| Formula | Symmetry | System | Theory | Remark | ω_max(Γ) [1/cm] | experimental value |
|---|---|---|---|---|---|---|
| N6 Sn1 Ti5 | C2/m, #12 | - | PET-OMat-S (machine-learned potential) | without LO-TO splitting | 615 | - |
| Ni4N (tetranickel nitride) | Pm-3m, #221 | - | LDA | without LO-TO splitting | 619 | - |
| delafossite CuInO2 | R-3m | - | r2SCAN | without LO-TO splitting | 669 | highest zone-centre phonon = 678 cm⁻¹ (3-layer polytype, powder, Raman) |
| In2PAs | P-4m2 | +1.2% biaxial strain in the (001) plane | PET-MAD-S 1.6+D3(BJ) (machine-learned potential) | without LO-TO splitting | 296 | - |